First-principles data

When tetragonal FeHf₂MnRu₄ (space group I4/mmm) (same cell size and shape as Ta₂MnFeRu₄) is calculated with PET-OMat-S (machine-learned potential) (remark: without LO-TO splitting), the top optical phonon is 251 cm⁻¹.

When orthorhombic Co₄HfSi₄Ti (space group Cmmm) is calculated with MACE-MPA-0 (machine-learned potential), the shear modulus (Hill average) is 92.03 GPa, the Young's modulus (Hill average) is 236.4 GPa, the Poisson's ratio (Hill average) is 0.284, the longitudinal speed of sound in a polycrystal is 6.517 km/s, the transverse speed of sound in a polycrystal is 3.579 km/s and the elastic Debye temperature is 501.6 K.

When tetragonal CdSe₄SnZn (space group I4̄) is calculated with DFT-r2SCAN, the hole mass (harmonic mean over directions) is 0.326 m_e.

As measured, CdGa2S4 (I-4) has a volume of 22.37 Å³/atom (diffraction). We ran N12 on tetragonal CdGa₂S₄ (space group P4̄2m) and found that its volume is 22.2 Å³ per atom.

When monoclinic AlAuSSe (space group P2) is calculated with DFT-HSE06, the mean distance from S to its 4 nearest neighbours is 2.415 Å and the mean distance from Se to its 4 nearest neighbours is 2.517 Å.

We ran DFT-HSE06 on Ba4PN (space group P2/m) and found that its calculated band gap is 0.00 eV.

We ran MN15-L on HfSn2Te6 (space group R-3) (at 2 GPa) and found that its density of states within about 0.2 eV of the Fermi level is 0.547 states/eV per atom.

We ran DFT-HSE06 on orthorhombic CaGe₄Ir₄Sr (space group Cmmm) and found that its calculated band gap is 0.00 eV.

When Ba2SeTe (space group P4/mmm) is calculated with DFT-HSE06, the calculated band gap is 2.51 eV.

When rhombohedral CdHg₄Mg₂S₇ (space group R3m) (biaxial ε∥ = +0.5%, (0001) plane) is calculated with PET-MAD-S 1.6+D3(BJ) (machine-learned potential), the energy relative to the unstrained cell is 0.335 meV/atom and the mean in-plane stress, positive in tension is 0.433 GPa.

When tetragonal CdHg₄Se₄Te (space group I4̄m2) is calculated with MACE-MPA-0 (machine-learned potential), the bulk modulus is 38 GPa.

As measured, NbPd3 (I4/mmm) has a = 3.87, c = 7.96 Å (diffraction). When D022 NbPd₃ (space group I4/mmm) is calculated with DFT-r2SCAN, the lattice constant a is 3.901 Å, the lattice constant c is 8.025 Å, the density is 11.21 g/cm³ and the mean distance to the nearest neighbour is 2.759 Å.

When tetragonal Al₂CuPSe₂ (space group I4̄m2) is calculated with PET-OMat-S (machine-learned potential) (remark: without LO-TO splitting), the top optical phonon is 423 cm⁻¹.

When tetragonal Al₂CoLaZn (space group P4/mmm) is calculated with DFT-r2SCAN, the density is 5.551 g/cm³, the mean distance to the nearest neighbour is 2.459 Å, the lattice constant a is 4.517 Å, the lattice constant c is 4.651 Å and the mean distance from the Zn site to its 2 nearest neighbours is 2.325 Å.

We ran PET-OMAD-S (machine-learned potential) on trigonal RbRhS₂ (space group P3̄m1) and found that its lowest optical phonon at the zone centre (negative if imaginary) is 73.33 cm⁻¹.

We ran DFT (LDA) on rhombohedral Mn (space group R3̄m) (at 15 GPa) (remark: without LO-TO splitting) and found that its top optical phonon is 335 cm⁻¹.

When monoclinic ordered In₀.₇₅Al₀.₂₅N (space group Pm) is calculated with CHGNet 0.3.0 (machine-learned potential), the volume is 14.5 Å³ per atom.

When orthorhombic BaISe (space group Immm) (same cell size and shape as BaTeI) is calculated with DFT-HSE06, the calculated band gap is 3.06 eV.

We ran SevenNet-l3i5 (machine-learned potential) on tetragonal Cl₂CrO₂Sr₂ (space group I4/mmm) (remark: not the ground state) and found that its bulk modulus is 62 GPa.

We ran rev-vdW-DF2 on rhombohedral H₂HfSe (space group R3m) (-2.25% biaxial (0001) strain at constant perpendicular cell length) and found that its lowest optical phonon at the zone centre (negative if imaginary) is 172.3 cm⁻¹.

When rhombohedral Fe₅Ni₃ (space group R32) is calculated with DFT-r2SCAN, the lowest optical phonon at the zone centre (negative if imaginary) is 98.38 cm⁻¹.

When monoclinic CdCu₂S₂SiTe₂ (space group C2) (-1% [001] uniaxial strain) is calculated with PET-OMat-S (machine-learned potential) (remark: without LO-TO splitting), the top optical phonon is 442 cm⁻¹.

When orthorhombic Ag₄CaP₂ (space group Cmmm) (biaxial ε∥ = -1.6%, (001) plane) is calculated with DFT (LDA), the density of states within about 0.2 eV of the Fermi level is 0.256 states/eV per atom.

When tetragonal AgCuMgSe₄Si (space group I4̄) is calculated with r²SCAN+D3(BJ)-ATM, the volume is 23.2 Å³ per atom.

When orthorhombic BrF₂IO₂Pb₄ (space group Cmm2) is calculated with HSEsol, the volume is 22.2 Å³ per atom.

We ran DFT-r2SCAN on monoclinic La₂NbSe₈Ta (space group C2) (same cell size and shape as Lu₂TaNbSe₈) and found that its mean distance to the nearest neighbour is 2.543 Å and its mean distance from the La site to its 8 nearest neighbours is 2.968 Å.

We ran mBEEF on cubic CdPdScZn (space group F4̄3m) and found that its volume is 17.4 Å³ per atom.

We ran DFT-PBEsol on Zr4Ti3NbGe4 (space group I-42m) and found that its volume is 17.8 Å³ per atom.

When cubic AlAuLiSc (space group F4̄3m) (same cell size and shape as LiScAuGa) is calculated with r²SCANh, the calculated smallest direct gap is 1.682 eV.

We ran rSCAN on trigonal C₅Ta₂Ti₂W (space group P3m1) (same cell size and shape as Ta₂WMo₂C₅) and found that its density of states within about 0.2 eV of the Fermi level is 0.500 states/eV per atom.

We ran PET-MAD-S 1.6+D3(BJ) (machine-learned potential) on triclinic AsSSi (space group P1̄) and found that its shear modulus (Hill average) is 10.80 GPa, its Young's modulus (Hill average) is 27.91 GPa and its Poisson's ratio (Hill average) is 0.292.

We ran MACE-MPA-0 (machine-learned potential) on ZrCr2Mn (space group F-43m) (remark: without LO-TO splitting) and found that its top optical phonon is 209 cm⁻¹.